Computed values

Cu3NbS2O2 (Cmm2) by r2SCAN meta-GGA => average volume per atom 18.9 Å^3/atom
thortveitite-type Cd2As2O7 (C2/m) by revPBE+D3(BJ) => average volume per atom 14.2 Å^3/atom [measured: volume 13.55 Å³/atom (293 K, diffraction)]
Ba₂HfTe₄ (I4/mmm, No. 139) by MACE-MPA-0 (machine-learned potential) => average volume per atom 38.6 Å^3/atom
CuAu-I ordered As₂GaIn (P4̄m2, No. 115) by revTPSS => average volume per atom 25.6 Å^3/atom
Te (Pm-3m) by AM05 => average volume per atom 31.4 Å^3/atom [measured: Te (P3221): volume 33.77 Å³/atom (diffraction)]
CdSSe₄ (Pmn2₁, No. 31) by rev-vdW-DF2 => average volume per atom 31.7 Å^3/atom
MgO₂Pb (P4mm, No. 99) by rev-vdW-DF2 => average volume per atom 17.7 Å^3/atom
SSeW (Pm, No. 6) by GFN1-xTB (tight binding) => average volume per atom 17.9 Å^3/atom
TaAl2 (Cmmm) by r2SCAN meta-GGA => average volume per atom 15.9 Å^3/atom
LiMnS2 (R-3m), -0.75% biaxial strain in the (10-10) plane by PET-OMat-S (machine-learned potential) (remark: not the ground state) => average volume per atom 16.1 Å^3/atom
C₂GeSi₁₁ (R3m, No. 160), -2.4% biaxial strain in the (0001) plane by PET-OMat-S (machine-learned potential) => average volume per atom 16.9 Å^3/atom
rock salt CSi, +2.4% uniaxial strain along [111] by PET-OMat-S (machine-learned potential) => average volume per atom 8.6 Å^3/atom [measured: unstrained CSi (R3m): volume 10.33 Å³/atom (diffraction)]
O₃SiZn (R32, No. 155), -1% biaxial strain in the (0001) plane by SevenNet-l3i5 (machine-learned potential) => average volume per atom 9.1 Å^3/atom [measured: unstrained O3SiZn (C2/c): volume 11.05 Å³/atom (diffraction)]
wurtzite CdS (P63mc) by DFT (PBE) => average volume per atom 26.2 Å^3/atom [measured: volume 25.12 Å³/atom (diffraction)]
Ti3Al (P63/mmc), +0.5% uniaxial strain along [0001] by DFT (PBEsol) => average volume per atom 16.2 Å^3/atom [measured: unstrained Ti3Al (P63/mmc): volume 16.72 Å³/atom (300 K, diffraction)]
tetragonal As₂BaFe₂ (I4/mmm, No. 139), +3% uniaxial strain along [110] by DFT (PBE) (remark: doubtful) => average volume per atom 20.0 Å^3/atom [measured: unstrained As2BaFe2 (I4/mmm): volume 20.43 Å³/atom (293 K, diffraction)]
Ga₄Se₃Te (P3m1, No. 156), -2.4% uniaxial strain along [11-20] by PBE+D3(BJ) => average volume per atom 25.6 Å^3/atom
InN₃Sc₂ (I4/mmm, No. 139) by PET-MAD-S 1.6 (machine-learned potential) => average volume per atom 11.8 Å^3/atom
NbO₆Pb₂Zr (P4/mmm, No. 123) by DFT (PBEsol) => average volume per atom 13.7 Å^3/atom
AlAuH₄ (Cmmm, No. 65) by rev-vdW-DF2 => average volume per atom 11.1 Å^3/atom
Al2TaNbO8 (Cm), +3.6% biaxial strain in the (001) plane by DFT (PBEsol) => average volume per atom 12.4 Å^3/atom
rock-salt YBi (Fm-3m) by RPBE => average volume per atom 32.5 Å^3/atom
NiPd (R3̄m, No. 166) by DFT-LDA => average volume per atom 12.3 Å^3/atom
AsBGa₂Sb₂ (P3m1, No. 156) by DFT (PBEsol) => average volume per atom 23.0 Å^3/atom
TaNb2N3 (C2/m) by r2SCAN meta-GGA => average volume per atom 10.8 Å^3/atom
GeO₈Si₂Sn (P2/m, No. 10) by MACE-MPA-0+D3(BJ) (machine-learned potential) => average volume per atom 9.4 Å^3/atom
wurtzite ZnO (P63mc), -1.6% biaxial strain in the (0001) plane by SevenNet-l3i5+D3(BJ) (machine-learned potential) => average volume per atom 12.0 Å^3/atom [measured: unstrained ZnO (P63mc): volume 11.90 Å³/atom (298 K, diffraction)]
AlCNb₂ MAX phase, -1% biaxial strain in the (11-20) plane by DFT (PBE) => average volume per atom 14.5 Å^3/atom
Be4ReGa (F-43m), +1% uniaxial strain along [111] by DFT (PBEsol) => average volume per atom 9.8 Å^3/atom
CoNiSi₆Ti (P3m1, No. 156), at 2.5 GPa by DFT (PBE) => average volume per atom 14.0 Å^3/atom
Fe2O3 (R-3c), -1% uniaxial strain along [0001] by rigid-ion Morse (force field) => average volume per atom 9.5 Å^3/atom [measured: unstrained Fe2O3 (R-3c): volume 10.04 Å³/atom (diffraction)]
B2 RhZr by optB88-vdW => average volume per atom 17.8 Å^3/atom [measured: volume 17.24 Å³/atom (diffraction)]